Relaxed structures from a DFT study of interstitial Co in CeO2 (Fm-3m)

They can include metastable forms and reference structures, such as a clean host or a free molecule. Learned potentials proposed many of the starting structures, and made any amorphous part.

A periodic cell (Ce20CoO40, charge +3, atomic moments summing to 1.9 μB), relaxed in r2SCAN:
61
Lattice="-2.7188 5.4377 8.1565 8.1565 5.4377 2.7188 -8.1565 5.4377 -2.7188" pbc="T T T"
O -6.759 6.713 -1.384
Ce -2.685 2.691 -0.038
Ce -5.385 5.356 -0.034
Ce -2.72 8.129 -0.006
O -4.017 4.061 1.315
O -1.344 6.748 1.345
O 1.378 6.762 1.344
O 1.365 9.473 1.321
O 4.051 4.064 1.351
O -6.776 6.709 1.376
O -4.101 6.799 1.352
O -4.126 9.497 1.375
O -1.38 9.462 1.352
O -1.22 4.137 1.469
O 1.244 4.151 1.483
Ce 0.009 2.271 2.707
Co 0.006 4.809 2.709
Ce -2.841 5.487 2.701
Ce 2.856 5.49 2.712
Ce -5.451 8.13 2.734
Ce 0.01 8.152 2.706
Ce -2.755 10.79 2.727
O -1.235 4.14 3.935
O 1.233 4.141 3.947
O 6.795 6.706 4.039
O -9.537 9.497 4.014
O -6.791 9.501 4.033
O -4.111 6.8 4.059
O -1.349 6.75 4.061
O 1.369 6.753 4.065
O 4.12 6.799 4.061
O -4.08 9.475 4.09
O -1.346 9.466 4.095
O 1.397 9.468 4.061
O -1.378 12.144 4.076
O -4.082 12.208 4.053
Ce -2.7 8.126 5.435
Ce 2.737 8.129 5.417
Ce -5.428 10.853 5.424
Ce -2.736 13.568 5.4
Ce 0.032 10.792 5.469
Ce 0.003 5.487 5.555
O -4.061 12.239 6.745
O -1.355 12.235 6.748
O -4.055 6.771 6.771
O -1.345 6.796 6.818
O 1.359 6.802 6.825
O -6.776 9.478 6.763
O -4.064 9.503 6.816
O -1.319 9.498 6.84
O 1.39 9.476 6.795
O 4.117 9.501 6.78
O -6.775 12.207 6.796
O 1.357 12.208 6.798
Ce -2.703 10.928 8.016
Ce 2.727 10.85 8.146
Ce 0.001 13.566 8.135
Ce -2.733 16.228 8.101
Ce 0.037 8.13 8.166
O 4.064 9.476 9.492
O 1.412 12.238 9.512

A periodic cell (Ce20CoO40, charge +2, atomic moments summing to 3 μB), relaxed in r2SCAN with forces of up to 0.26 eV/Å left:
61
Lattice="-2.7188 5.4377 8.1565 8.1565 5.4377 2.7188 -8.1565 5.4377 -2.7188" pbc="T T T"
O -6.771 6.848 -1.355
Ce -2.714 2.748 0.013
Ce -5.433 5.443 -0.002
Ce -2.845 8.18 -0.008
O -1.277 6.892 1.273
O 1.321 6.896 1.309
O -1.243 9.47 1.275
O -4.061 4.108 1.361
O -1.343 4.102 1.373
O 1.396 4.11 1.367
O -6.778 6.824 1.37
O -4.07 6.812 1.358
O 4.104 6.815 1.373
O 1.371 9.528 1.352
O -4.06 9.555 1.356
Ce 0.045 2.751 2.738
Ce -2.695 5.481 2.703
Ce 2.733 5.484 2.72
Ce -5.419 8.183 2.725
Ce -2.695 10.888 2.702
Ce 0.03 8.189 2.835
O -1.317 4.12 4.084
O 1.387 4.114 4.088
O -4.058 6.821 4.07
O -1.344 6.817 4.068
O 1.382 6.814 4.089
O 4.098 6.822 4.08
O 6.81 6.825 4.091
O -4.059 9.546 4.07
O -6.772 9.56 4.083
O -1.35 9.557 4.069
O 1.373 9.554 4.111
O -4.044 12.249 4.06
O -1.321 12.25 4.072
O -9.563 9.479 4.17
Ce -2.683 13.621 5.302
Ce -2.712 8.18 5.409
Ce 2.743 8.187 5.438
Ce -5.396 10.911 5.441
Ce 0.028 5.462 5.452
Ce 0.027 10.914 5.458
O -4.061 6.821 6.789
O -1.324 6.824 6.783
O 1.399 6.824 6.796
O -4.05 9.531 6.785
O -1.32 9.532 6.783
O 1.4 9.549 6.808
O -6.747 9.554 6.806
O 4.113 9.558 6.782
O -6.782 12.251 6.783
O -3.997 12.323 6.849
O 1.39 12.255 6.808
O -1.401 12.32 6.86
Ce 0.047 8.184 8.134
Co -2.767 13.595 8.112
Ce -2.689 5.592 8.161
Ce -2.692 10.771 8.153
Ce 2.758 10.893 8.158
Ce 0.133 13.632 8.18
O 1.38 9.555 9.506
O 4.163 9.461 9.574

A periodic cell (Ce20CoO40, charge +1, atomic moments summing to 2 μB), relaxed in r2SCAN with forces of up to 0.19 eV/Å left:
61
Lattice="-2.7188 5.4377 8.1565 8.1565 5.4377 2.7188 -8.1565 5.4377 -2.7188" pbc="T T T"
O -6.798 6.677 -1.333
O -4.071 6.77 -1.338
Ce -2.718 2.683 0.012
Ce -5.413 5.374 0.037
Ce -0.096 5.426 -0.033
Ce -2.72 8.135 0.011
Ce -0.005 10.821 0.01
O 1.516 6.601 1.209
O 1.435 3.992 1.283
O -4.078 4.049 1.382
O -1.348 4.061 1.365
O -6.759 6.796 1.4
O -4.047 6.762 1.369
O -1.321 6.798 1.364
O 1.345 9.405 1.387
O -4.069 9.469 1.375
O -1.358 9.494 1.372
O 4.16 6.844 1.453
Ce 0.027 2.702 2.691
Ce -2.707 5.407 2.721
Ce -5.405 8.13 2.708
Ce -0.01 8.127 2.732
Ce -2.712 10.86 2.724
Ce 2.754 5.433 2.829
O 1.34 6.793 4.05
O -1.336 12.209 4.011
O -1.339 4.044 4.063
O 1.371 4.057 4.069
O -4.102 6.797 4.075
O -1.375 6.763 4.075
O 6.811 6.774 4.061
O -6.771 9.388 4.051
O -9.496 9.53 4.086
O -4.061 9.492 4.068
O -1.351 9.468 4.069
O 1.365 9.49 4.09
O -4.074 12.212 4.105
O 4.076 6.772 4.154
Ce -0.012 10.865 5.328
Ce -0.012 5.375 5.407
Ce -2.704 8.136 5.433
Ce -5.414 10.814 5.425
Ce -2.704 13.555 5.433
Ce 2.712 8.136 5.474
O -1.431 12.276 6.716
O 1.376 6.66 6.776
O -4.009 6.764 6.797
O -1.347 6.773 6.779
O -6.797 9.536 6.795
O -4.068 9.467 6.774
O 4.093 9.503 6.801
O -1.304 9.607 6.83
O -4.132 12.197 6.805
O 1.316 9.412 6.876
O 1.194 12.007 6.982
Ce 0.012 7.912 8.156
Co 0.015 10.564 8.15
Ce 2.84 10.864 8.2
Ce 0.007 13.611 8.166
O 4.088 9.461 9.546
O 1.329 9.611 9.486

A periodic cell (Ce20CoO40, charge +3, atomic moments summing to 2 μB), relaxed in r2SCAN with forces of up to 0.24 eV/Å left:
61
Lattice="-2.7188 5.4377 8.1565 8.1565 5.4377 2.7188 -8.1565 5.4377 -2.7188" pbc="T T T"
O -4.065 6.798 -1.354
O -6.79 6.747 -1.322
Ce -2.717 2.685 0.009
Ce -5.408 5.398 0.028
Ce -2.699 8.119 0.015
Ce -0.002 10.84 0.027
O 1.492 4.135 1.228
O 1.555 6.583 1.165
O -4.027 6.784 1.35
O -4.048 9.488 1.328
O -4.07 4.066 1.368
O -1.327 4.052 1.357
O -1.321 6.799 1.352
O 1.35 9.43 1.38
O -1.349 9.493 1.404
O -6.756 6.793 1.46
O 4.153 6.829 1.493
Ce 0.008 2.679 2.715
Ce -2.714 5.387 2.717
Ce -0.023 8.144 2.741
Ce -5.367 8.164 2.662
Ce -2.69 10.867 2.737
Ce 2.772 5.488 2.889
O 1.392 4.064 4.03
O 1.33 6.806 4.043
O -6.776 9.315 4.032
O -4.054 9.48 4.033
O 1.358 9.505 4.049
O -1.306 12.197 4.012
O -1.313 4.021 4.057
O -1.408 6.744 4.068
O -4.168 6.784 4.073
O 6.813 6.779 4.062
O -1.357 9.442 4.123
O -9.511 9.545 4.085
O -4.052 12.198 4.121
O 4.093 6.786 4.178
Ce -0.004 10.822 5.315
Ce -0.017 5.368 5.4
Ce -2.737 8.087 5.414
Ce -5.414 10.805 5.406
Ce -2.697 13.544 5.44
Ce 2.736 8.142 5.47
O -4.04 9.454 6.749
O -1.466 12.248 6.726
O 1.378 6.612 6.766
O -4.016 6.745 6.787
O -1.345 6.797 6.771
O 1.409 9.334 6.782
O -6.793 9.545 6.782
O 4.144 9.495 6.819
O -4.154 12.191 6.803
O -1.182 9.65 6.942
O 1.003 11.809 7.177
Ce 0.056 7.908 8.113
Ce -2.886 10.88 8.099
Ce 2.86 10.815 8.195
Ce -0.014 13.678 8.174
Co -0.109 10.666 8.268
O 1.219 9.662 9.364
O 4.056 9.454 9.569

A periodic cell (Ce20CoO40, charge +3, atomic moments summing to 2 μB), relaxed in r2SCAN with forces of up to 0.24 eV/Å left:
61
Lattice="-2.7188 5.4377 8.1565 8.1565 5.4377 2.7188 -8.1565 5.4377 -2.7188" pbc="T T T"
O -4.131 4.09 -1.369
O -6.825 6.812 -1.406
O -4.099 6.794 -1.286
Ce -2.661 8.172 -0.15
Ce -5.501 5.428 -0.058
Ce -2.778 2.761 -0.007
Ce -0.019 5.464 0
O -1.267 6.795 1.248
O -4.155 4.191 1.341
O -6.736 6.788 1.333
O 1.336 9.549 1.346
O -1.391 4.057 1.375
O 1.352 4.094 1.363
O 4.055 4.09 1.385
O 1.42 6.794 1.381
O 4.069 6.805 1.358
O -1.424 9.439 1.399
O -3.941 9.494 1.515
O -3.79 7.091 1.662
Ce 0.018 2.758 2.699
Ce -2.746 5.32 2.718
Ce 2.704 5.45 2.716
Ce 0.108 8.157 2.653
Co -2.746 8.353 2.717
Ce -2.747 11.118 2.718
Ce -5.601 8.158 2.782
O -1.703 7.091 3.774
O -1.552 9.494 3.921
O -4.069 9.44 4.038
O 1.383 4.09 4.088
O -1.339 4.191 4.096
O 1.243 6.788 4.103
O 6.78 6.824 4.09
O 3.995 6.867 4.062
O -9.518 9.529 4.086
O -6.83 9.549 4.09
O 1.28 9.528 4.066
O -4.117 12.262 4.065
O -1.333 12.305 4.094
O -4.227 6.796 4.187
Ce -5.465 10.895 5.447
Ce -0.041 10.888 5.44
Ce -2.716 13.635 5.444
Ce 0.008 5.429 5.493
Ce 2.645 8.197 5.456
Ce -2.831 8.171 5.586
O -1.393 6.795 6.721
O -4.098 12.258 6.716
O 1.332 6.811 6.842
O -1.394 9.528 6.771
O 1.31 9.531 6.79
O 4.056 9.495 6.781
O -4.148 9.555 6.811
O -1.406 12.243 6.797
O 1.244 12.232 6.775
O -4.115 6.821 6.877
Ce -2.746 5.458 8.145
Ce -0.027 8.179 8.155
Ce 2.681 10.9 8.154
Ce -0.028 13.592 8.156
O 4.093 9.556 9.5

A periodic cell (Ce20CoO40, charge +5), relaxed in r2SCAN with forces of up to 0.16 eV/Å left:
61
Lattice="-2.7188 5.4377 8.1565 8.1565 5.4377 2.7188 -8.1565 5.4377 -2.7188" pbc="T T T"
O -4.185 4.071 -1.372
O -6.82 6.809 -1.438
O -4.114 6.76 -1.25
Ce -2.689 8.124 -0.182
Ce -5.571 5.37 -0.089
Ce -2.79 2.78 -0.039
O -1.22 6.663 1.234
O -4.179 4.305 1.346
O -6.738 6.737 1.317
O 1.23 9.505 1.331
O -1.42 4 1.352
O 4.064 4.05 1.393
O 1.363 4.096 1.366
O 1.449 6.775 1.399
O -1.538 9.249 1.534
O -3.887 9.678 1.542
O -3.656 7.295 1.78
Ce 0.033 2.787 2.675
Ce -2.747 5.342 2.718
Ce 2.741 5.445 2.724
Ce 0.144 8.067 2.682
Co -2.747 8.619 2.719
Ce -2.747 11.326 2.718
Ce -5.637 8.066 2.754
O -1.835 7.295 3.656
O -3.955 9.252 3.903
O -1.605 9.678 3.895
O 1.419 4.033 4.087
O -1.315 4.304 4.089
O 1.245 6.737 4.119
O 6.806 6.788 4.061
O 3.985 6.992 4.06
O -9.464 9.511 4.089
O -6.723 9.504 4.104
O 1.245 9.47 4.069
O -4.142 12.227 4.094
O -1.321 12.43 4.096
O -4.272 6.664 4.201
Ce -0.078 10.882 5.431
Ce 0.078 5.37 5.524
Ce 2.631 8.224 5.479
Ce -5.506 10.923 5.475
Ce -2.704 13.656 5.475
Ce -2.805 8.123 5.617
O -1.38 6.761 6.684
O -4.172 9.544 6.719
O -4.126 12.268 6.717
O 4.082 9.439 6.802
O -1.402 9.488 6.763
O 1.3 9.534 6.789
O -1.422 12.222 6.794
O 1.214 12.213 6.756
O -4.087 6.83 6.876
O 1.327 6.809 6.874
Ce -2.706 5.486 8.117
Ce -2.738 10.873 8.142
Ce -0.028 8.181 8.156
Ce 2.682 10.874 8.169
Ce -0.028 13.552 8.155
O 1.366 12.221 9.517
O 4.116 9.544 9.591

A periodic cell (Ce20CoO40, charge +3, atomic moments summing to 2 μB), relaxed in r2SCAN with forces of up to 0.27 eV/Å left:
61
Lattice="-2.7188 5.4377 8.1565 8.1565 5.4377 2.7188 -8.1565 5.4377 -2.7188" pbc="T T T"
O -6.767 6.782 -1.386
Ce -2.741 2.714 -0.03
Ce -5.43 5.425 -0.01
Ce -0.034 5.427 0.012
Ce -2.721 8.169 -0.011
O -4.079 4.048 1.308
O -1.361 4.083 1.321
O -4.055 6.76 1.341
O -1.369 6.783 1.346
O 1.325 6.782 1.284
O -1.386 9.507 1.344
O 1.358 4.086 1.353
O 4.041 4.094 1.361
O -6.804 6.788 1.42
O 4.041 6.805 1.386
O -4.102 9.508 1.358
O 1.345 9.515 1.388
Ce 0.007 2.708 2.523
Co -8.099 8.081 2.599
Ce -2.716 5.429 2.703
Ce 2.719 5.428 2.694
Ce -5.282 8.072 2.714
Ce -0.026 8.151 2.684
Ce -2.741 10.858 2.684
O -7.098 9.217 3.827
O 1.355 6.734 4.028
O 1.195 3.869 4.149
O -1.352 4.086 4.129
O -4.022 6.8 4.081
O -1.372 6.846 4.055
O 4.071 6.761 4.069
O 6.766 6.779 4.077
O -4.155 9.534 4.084
O 1.372 9.454 4.062
O -9.632 9.648 4.089
O -1.392 9.564 4.055
O -4.015 12.246 4.061
O -1.15 12.421 4.169
Ce -0.08 5.575 5.42
Ce 2.736 8.113 5.396
Ce 0.072 10.694 5.429
Ce -2.844 13.706 5.416
Ce -2.739 8.19 5.45
Ce -5.382 10.927 5.467
O -1.095 12.531 6.559
O 4.052 9.538 6.745
O -6.789 9.556 6.713
O 1.391 6.676 6.796
O -4.099 6.83 6.788
O -1.364 6.907 6.782
O 1.369 9.399 6.789
O -4.083 9.549 6.799
O -1.366 9.619 6.811
O 1.418 12.142 6.766
O -6.75 12.253 6.793
O -4.007 12.25 6.786
Ce -2.743 5.446 8.131
Ce 2.693 10.89 8.142
Ce 0.026 8.152 8.159
Ce -0.024 13.613 8.286
O 3.998 9.541 9.494

A periodic cell (Ce39CoO78, charge +3, atomic moments summing to 2 μB), relaxed in r2SCAN:
118
Lattice="-8.1565 5.4377 8.1565 -8.1565 -8.1565 5.4377 8.1565 5.4377 8.1565" pbc="T T T"
O -1.362 -1.361 1.363
Ce -2.704 -0.021 2.716
O -4.076 -4.132 4.074
O -4.056 -1.428 4.076
O -1.347 -1.377 4.078
O -4.018 1.295 4.11
O -1.299 1.336 4.069
O 1.394 1.361 4.07
Ce -2.693 -2.758 5.441
Ce -5.353 -0.151 5.442
Ce 0.041 -0.029 5.436
Ce -2.568 2.631 5.437
Co -5.439 2.719 5.439
Ce 2.718 2.719 5.438
Ce -5.439 -5.418 5.451
O -6.561 1.601 6.641
O -4.319 3.841 6.637
O -6.797 -6.782 6.794
O -4.077 -4.093 6.802
O -6.792 -4.049 6.798
O -4.055 -1.413 6.808
O -1.342 -1.379 6.801
O -6.796 -1.292 6.82
O -4.024 1.306 6.769
O -1.299 1.332 6.803
O 1.394 1.352 6.796
O -1.427 4.069 6.815
O 1.324 4.074 6.796
O 4.043 4.077 6.805
Ce -8.142 -5.434 8.14
Ce 2.713 5.411 8.147
Ce -5.447 -2.728 8.181
Ce -8.184 -0.022 8.192
Ce -2.708 -0.014 8.163
Ce 0.016 2.712 8.169
Ce -5.44 2.722 8.326
O -9.582 -4.082 9.503
O -6.836 -4.079 9.521
O -4.115 -4.071 9.517
O -9.518 -1.36 9.5
O -6.823 -1.368 9.538
O -4.101 -1.348 9.518
O -1.378 -1.34 9.513
O -9.53 1.343 9.524
O -6.826 1.34 9.474
O -1.372 1.378 9.518
O 1.358 1.375 9.512
O -6.798 4.086 9.542
O -4.053 4.101 9.477
O -1.343 4.097 9.535
O 1.354 4.072 9.517
O 4.077 4.063 9.519
O -4.085 1.365 9.556
Ce -8.166 -2.724 10.883
Ce -2.76 -2.69 10.878
Ce -10.882 -0.012 10.874
Ce -5.446 -0.016 10.899
Ce -0.027 0.039 10.873
Ce -8.176 2.718 10.887
Ce -2.711 2.72 10.893
Ce 2.719 2.699 10.862
Ce -0.024 5.408 10.851
Ce -5.433 5.464 10.885
O -12.242 -1.431 12.243
O -9.526 -1.368 12.229
O -4.092 -1.358 12.231
O -1.373 -1.341 12.235
O -9.518 1.34 12.232
O -6.801 1.359 12.207
O -1.358 1.379 12.238
O 1.356 1.413 12.24
O -6.785 4.076 12.239
O -4.069 4.087 12.213
O -1.351 4.087 12.24
O 1.366 4.15 12.227
O -4.044 6.801 12.236
O -1.293 6.807 12.217
O -6.808 -1.369 12.257
O -4.076 1.359 12.264
O 1.6 7.035 12.398
Ce -10.853 -2.69 13.619
Ce -0.016 -2.698 13.598
Ce -8.166 -0.001 13.577
Ce -2.701 0 13.584
Ce -5.43 2.734 13.572
Ce 0.005 2.731 13.595
Ce -2.711 5.443 13.587
Ce -0.152 8.244 13.595
O -9.534 -1.379 14.934
O -4.079 -1.368 14.928
O -6.791 1.354 14.914
O -1.346 1.376 14.946
O -4.053 4.087 14.932
O -4.041 6.799 14.949
O 1.3 9.579 14.921
O -12.23 -1.353 14.953
O -6.824 -1.383 14.994
O -1.358 -1.358 14.951
O -9.505 1.341 14.952
O -4.051 1.379 14.996
O -6.775 4.067 14.953
O -1.358 4.079 14.969
O -1.294 6.801 14.966
O -1.42 9.54 14.964
Ce -5.437 -0.004 16.145
Ce -10.892 0.007 16.301
Ce -8.169 2.733 16.307
Ce -2.692 2.741 16.277
Ce -5.43 5.447 16.289
Ce -2.734 8.153 16.329
O -9.577 1.387 17.668
O -6.853 1.413 17.7
O -4.08 4.011 17.65
O -6.822 4.132 17.662
O -4.085 6.768 17.672
O -4.316 1.117 17.831
Ce -5.524 2.87 19.028
O -6.82 4.146 20.394

A periodic cell (Ce39CoO78, charge +1, atomic moments summing to 2 μB), relaxed in r2SCAN:
118
Lattice="-8.1565 5.4377 8.1565 -8.1565 -8.1565 5.4377 8.1565 5.4377 8.1565" pbc="T T T"
O -1.352 -1.363 1.285
Ce -2.712 0.002 2.704
O -4.075 -4.09 4.05
O -1.424 -1.304 3.999
O -4.136 -1.357 4.064
O 1.389 1.304 4.052
O -4.075 1.37 4.071
O -1.341 1.402 4.074
Ce -5.436 -5.447 5.428
Ce -2.821 -2.703 5.395
Ce -5.442 0.014 5.427
Ce 0.007 0.056 5.429
Ce -2.717 2.716 5.422
Ce 2.735 2.716 5.421
O -1.215 -1.497 6.652
O -6.779 -6.794 6.788
O -6.784 -4.077 6.788
O -4.071 -4.079 6.785
O -6.765 -1.363 6.791
O -4.039 -1.343 6.798
O -1.369 1.314 6.801
O -6.789 1.358 6.789
O -4.076 1.363 6.796
O 1.358 1.394 6.775
O -6.786 4.074 6.806
O -4.069 4.072 6.793
O -1.352 4.055 6.784
O 1.373 4.069 6.785
O 4.088 4.078 6.776
Ce -8.145 -5.44 8.134
Ce -8.143 -0.017 8.139
Ce -5.424 2.711 8.145
Ce 0.01 2.718 8.149
Ce -2.726 5.41 8.146
Ce 2.747 5.414 8.147
Ce -5.427 -2.72 8.157
Ce -2.723 0.008 8.159
O -9.497 -4.07 9.504
O -6.783 -4.102 9.503
O -4.06 -4.069 9.496
O -9.498 -1.36 9.509
O -6.785 -1.37 9.51
O -4.077 -1.349 9.514
O -1.361 -1.343 9.478
O -9.522 1.344 9.492
O -6.786 1.355 9.502
O -4.07 1.352 9.505
O -1.365 1.356 9.51
O 1.355 1.362 9.505
O -6.776 4.094 9.538
O -4.07 4.074 9.505
O -1.354 4.058 9.508
O 1.365 4.076 9.507
O 4.083 4.068 9.492
Ce -8.179 2.729 10.748
Ce -8.141 -2.749 10.849
Ce 2.709 2.716 10.85
Ce -2.72 -2.716 10.863
Ce -10.872 0 10.856
Ce -5.44 0.001 10.882
Ce 0.007 0.015 10.878
Ce -2.706 2.712 10.858
Ce 0.007 5.412 10.887
Ce -5.412 5.454 10.853
O -12.224 -1.366 12.232
O -9.516 -1.377 12.214
O -6.779 -1.411 12.218
O -4.07 -1.356 12.227
O -1.351 -1.36 12.212
O -4.063 1.363 12.226
O -1.35 1.36 12.226
O 1.366 1.358 12.227
O -4.103 4.102 12.215
O -1.375 4.077 12.227
O 1.337 4.077 12.229
O -4.053 6.813 12.205
O -1.341 6.804 12.221
O 1.369 6.795 12.23
O -6.843 1.319 12.284
O -9.462 1.465 12.263
O -6.942 3.917 12.377
Ce -8.145 -0.19 13.584
Ce -2.7 -0.011 13.585
Co -8.14 2.489 13.576
Ce -5.311 2.731 13.618
Ce 0.009 2.715 13.589
Ce -2.694 5.453 13.581
Ce 0.01 8.151 13.593
O -12.228 -1.369 14.946
O -4.068 -1.359 14.942
O -1.337 -1.357 14.932
O -9.441 1.332 14.875
O -1.344 1.356 14.945
O -6.827 1.465 14.903
O -4.003 4.079 14.948
O -1.317 4.079 14.945
O -4.068 6.801 14.922
O -1.347 6.796 14.938
O -1.351 9.519 14.913
O -9.518 -1.414 14.951
O -6.777 -1.366 14.958
O -4.056 1.348 14.961
O -6.719 4.13 15.014
Ce -10.851 0.009 16.287
Ce -5.418 0.002 16.313
Ce -2.686 2.721 16.319
Ce -5.425 5.438 16.304
Ce -2.72 8.153 16.28
Ce -8.116 2.736 16.414
O -9.505 1.363 17.654
O -6.769 1.351 17.675
O -4.06 1.361 17.671
O -6.783 4.08 17.724
O -4.052 4.078 17.678
O -4.072 6.797 17.656
Ce -5.413 2.722 19.04
O -6.788 4.081 20.4
Ce -8.146 2.727 21.723

A periodic cell (Ce39CoO78, charge +2, atomic moments summing to 3 μB), relaxed in r2SCAN:
118
Lattice="-8.1565 5.4377 8.1565 -8.1565 -8.1565 5.4377 8.1565 5.4377 8.1565" pbc="T T T"
O -1.367 -1.352 1.369
Ce -2.714 -0.003 2.716
O -4.075 -4.079 4.078
O -4.069 -1.363 4.074
O -1.361 -1.36 4.082
O -4.138 1.421 4.141
O -1.355 1.351 4.068
O 1.361 1.361 4.075
Ce -5.438 -5.421 5.444
Ce -2.707 -2.73 5.442
Ce -5.437 -0.129 5.439
Ce 0.014 -0.014 5.44
Co -5.438 2.719 5.439
Ce -2.589 2.718 5.438
Ce 2.719 2.719 5.437
O -6.736 1.42 6.738
O -4.138 1.419 6.739
O -6.737 4.016 6.735
O -4.14 4.016 6.734
O -6.797 -6.794 6.793
O -6.796 -4.078 6.798
O -4.079 -4.078 6.799
O -6.807 -1.363 6.809
O -4.068 -1.363 6.808
O -1.353 -1.368 6.805
O -1.354 1.349 6.805
O 1.36 1.358 6.796
O -1.356 4.087 6.808
O 1.36 4.077 6.799
O 4.077 4.077 6.799
Ce -8.143 -5.439 8.142
Ce 2.719 5.418 8.145
Ce -5.438 -2.731 8.176
Ce -8.161 -0.003 8.159
Ce -2.715 -0.003 8.159
Ce 0.014 2.721 8.171
Ce -2.715 5.44 8.159
Ce 8.152 5.44 8.159
Ce -5.438 2.719 8.286
O -9.511 -4.068 9.508
O -6.796 -4.076 9.518
O -4.078 -4.076 9.517
O -9.509 -1.35 9.509
O -6.796 -1.354 9.518
O -4.08 -1.354 9.519
O -1.366 -1.35 9.508
O -9.514 1.364 9.516
O -6.808 1.354 9.521
O -4.068 1.355 9.52
O -1.361 1.364 9.516
O 1.361 1.36 9.514
O -6.806 4.09 9.518
O -4.069 4.09 9.519
O -1.351 4.087 9.524
O 1.36 4.076 9.521
O 4.079 4.076 9.52
Ce -8.143 -2.704 10.873
Ce -2.732 -2.704 10.873
Ce -10.864 0.011 10.871
Ce -5.438 -0.007 10.892
Ce -0.012 0.011 10.871
Ce -8.168 2.723 10.886
Ce -2.707 2.723 10.887
Ce 2.719 2.702 10.868
Ce -0.004 5.435 10.872
Ce -5.438 5.457 10.887
O -12.225 -1.356 12.24
O -9.517 -1.359 12.23
O -6.797 -1.362 12.236
O -4.078 -1.361 12.235
O -1.358 -1.359 12.231
O -9.517 1.359 12.235
O -6.799 1.359 12.234
O -4.076 1.359 12.236
O -1.359 1.36 12.234
O 1.356 1.36 12.235
O -6.797 4.08 12.234
O -4.078 4.08 12.233
O -1.358 4.079 12.239
O 1.35 4.075 12.229
O -4.079 6.798 12.232
O -1.363 6.789 12.223
O 1.421 6.86 12.298
Ce -8.168 -0.004 13.583
Ce -2.707 -0.004 13.583
Ce -5.438 2.726 13.577
Ce -0.012 2.708 13.598
Ce -2.732 5.424 13.596
Ce -0.129 8.157 13.594
O -12.235 -1.357 14.948
O -9.524 -1.367 14.945
O -1.352 -1.367 14.944
O -6.807 1.364 14.95
O -4.068 1.365 14.949
O -6.806 -1.371 14.95
O -4.068 -1.371 14.951
O -9.514 1.355 14.953
O -1.361 1.356 14.954
O -6.795 4.074 14.95
O -4.079 4.074 14.951
O -1.366 4.07 14.96
O -4.078 6.796 14.951
O -1.364 6.787 14.962
O -1.364 9.525 14.963
Ce -5.437 0.001 16.184
Ce -10.889 -0.002 16.298
Ce -8.161 2.722 16.31
Ce -2.714 2.722 16.311
Ce -5.438 5.45 16.293
Ce -2.732 8.159 16.327
O -6.737 1.3 17.731
O -4.139 1.299 17.732
O -9.521 1.37 17.665
O -6.807 4.082 17.661
O -4.068 4.082 17.66
O -4.079 6.797 17.671
Ce -5.438 2.848 19.031
O -6.806 4.082 20.395

A periodic cell (Ce39CoO78, charge +4, atomic moments summing to 1 μB), relaxed in r2SCAN with forces of up to 0.11 eV/Å left:
118
Lattice="-8.1565 5.4377 8.1565 -8.1565 -8.1565 5.4377 8.1565 5.4377 8.1565" pbc="T T T"
O -1.33 -1.27 1.378
Ce -2.702 0.074 2.756
O -4.116 -4.054 4.041
O -4.075 -1.345 4.078
O -1.357 -1.329 4.071
O 1.385 1.35 4.102
O -4.053 1.357 4.084
O -1.341 1.423 4.091
Ce -8.116 -8.099 5.442
Ce -2.712 -2.687 5.436
Ce -5.393 0.018 5.416
Ce 0.009 0.017 5.432
Ce 2.735 2.727 5.436
Ce -5.454 -5.428 5.483
Ce -2.71 2.734 5.465
O -6.79 -6.792 6.821
O -6.801 -4.082 6.837
O -4.076 -4.074 6.783
O -6.679 -1.354 6.794
O -4.008 -1.354 6.788
O -1.298 -1.354 6.781
O 1.403 1.347 6.813
O -6.828 1.38 6.752
O -4.082 1.376 6.796
O -1.342 1.356 6.799
O -6.787 4.083 6.79
O -4.056 4.08 6.826
O -1.33 4.059 6.817
O 1.378 4.069 6.818
O 4.06 4.173 6.769
Ce -5.406 -2.743 8.147
Ce -7.974 -0.044 8.085
Ce -2.714 0.008 8.139
Ce -8.146 -5.429 8.165
Ce -5.429 2.735 8.164
Ce -0.006 2.72 8.175
Ce 5.442 3.086 8.15
Ce -2.719 5.412 8.197
O -9.888 -0.924 9.149
O -9.705 1.455 9.32
O -4.057 -4.093 9.505
O -9.474 -3.92 9.545
O -6.896 -1.405 9.519
O -4.131 -1.361 9.505
O -1.416 -1.352 9.502
O -6.837 1.352 9.497
O -4.09 1.356 9.503
O -1.352 1.36 9.522
O -6.794 4.077 9.512
O -1.357 4.073 9.491
O 1.362 4.094 9.527
O 4.062 4.126 9.541
O -6.748 -4.12 9.568
O 1.398 1.378 9.565
O -4.081 4.076 9.561
Ce -2.719 -2.665 10.831
Ce 0.027 5.447 10.847
Ce -5.439 -0.003 10.866
Ce -0.035 0.002 10.905
Ce -2.726 2.691 10.855
Ce -8.166 2.757 10.855
Ce 2.676 2.779 10.929
Ce -5.444 5.44 10.887
Ce -8.079 -2.793 10.953
Ce -10.944 -0.037 11.058
O -9.505 -1.39 12.148
O -1.355 4.08 12.138
O -6.79 -1.364 12.245
O -1.361 -1.351 12.236
O -4.078 -1.325 12.225
O -4.121 1.346 12.208
O -9.53 1.367 12.185
O -6.83 1.363 12.202
O -1.389 1.357 12.241
O -6.832 4.055 12.203
O 1.381 4.098 12.221
O 1.389 6.828 12.212
O 1.346 1.38 12.256
O -4.095 4.046 12.338
O -4.063 6.784 12.296
O -1.314 6.815 12.257
O -12.232 -1.349 12.356
Ce -2.644 5.391 13.418
Ce -5.518 2.646 13.511
Ce 0.054 8.207 13.533
Ce -5.452 -2.656 13.606
Ce -8.169 0.002 13.587
Ce -2.719 0.01 13.587
Ce 0.014 2.7 13.586
O -1.21 3.967 14.82
O -9.515 -1.354 14.931
O -6.798 -1.348 14.94
O -6.828 1.338 14.917
O -9.53 1.363 14.923
O -4.11 1.524 14.93
O -6.689 4.048 14.934
O -1.325 9.529 14.912
O -12.237 -1.361 15.027
O -4.076 -1.287 14.959
O -1.346 -1.341 14.956
O -1.384 1.305 14.985
O -1.479 6.559 15.075
O -3.88 6.888 15.148
O -3.7 4.512 15.334
Ce -10.873 0.015 16.298
Ce -5.436 0.019 16.312
Ce -2.716 2.64 16.319
Ce -8.181 2.708 16.291
Co -2.714 5.85 16.315
Ce -5.614 5.394 16.387
O -9.497 1.37 17.643
O -3.952 6.563 17.551
O -4.049 1.3 17.665
O -6.797 1.361 17.657
O -6.907 4.083 17.675
O -4.22 3.971 17.825
Ce -5.443 2.707 19.062
O -6.797 4.106 20.413
